First-principles data

We ran LAK on ZnCdAt₄ in I4̄ ((1+1) SL) (remark: doubtful: it includes the strain energy of another functional's geometry) and found that its ΔH_f is -0.86 eV atom⁻¹.

We ran r2SCAN+D3(BJ) on Ta₂Se in P4/nmm (ε_[110] = -0.8%, uniaxial) and found that its density of states N(E) averaged over approximately E_F ± 0.2 eV is 0.611 states/eV per atom, its strain energy E_s is 1.079 meV/atom and its longitudinal stress in uniaxial tension (+) or compression (−) is -2.208 GPa.

When KTlGeCl6 in F-43m is calculated with HSE (remark: without LO-TO splitting), the top zone-centre optical mode is 319 cm-1.

When LaAuGa₆ in P4/mmm (at 15 gigapascals) is calculated with HSE, the calculated band gap is 0.00 eV.

We ran PET-MAD-S 1.6 (machine-learned potential) on YScW₁₀ in C2/m and found that its Hill shear modulus is 108.7 GPa, its E_VRH is 277.3 GPa, its highest zone-center phonon frequency of the computed cell is 291.8 cm-1, its alloy formation enthalpy from the Cmmm parent compounds ScW₅ and YW₅ is 4.181 meV/atom, its Poisson's ratio (Voigt–Reuss–Hill average) is 0.276 and its longitudinal wave speed c_L in a polycrystal is 4.662 km s⁻¹.

We ran GGA-PBEsol on BeO in I4/m (+1.5% biaxial strain parallel to (001)) and found that its frequency of the lowest Γ-point optical mode (negative values denote imaginary frequencies) is 246.3 cm-1, its average κ_L at 300 K is 94.41 W/m-K, its lattice contribution to the thermal conductivity normal to the c axis at 300 K is 79.44 W/m-K, its lattice thermal conductivity parallel to c (300 K) is 124.3 W/m-K and its κ_l,avg (300 K, no isotope scattering) is 94.72 W/m-K. In the lab, unstrained BeO (P63mc) shows a thermal conductivity of 370 W/(m K) (300 K) and a thermal conductivity of 250 W/(m K) (substrate). In the lab, unstrained BeO (bromellite, P63mc) shows a thermal conductivity of 370 W/(m K) (in the basal plane).

When TaRuAl in Imma is calculated with HSE, the frequency of the lowest Γ-point optical mode (negative values denote imaginary frequencies) is -117.0 cm-1.

When Mg₅Pd in P4/mmm is calculated with EAM (force field) (remark: doubtful: it relaxed to a cell whose proportions differ from the given one's by over 8%), the frequency of the lowest Γ-point optical mode (negative values denote imaginary frequencies) is 68.48 cm-1.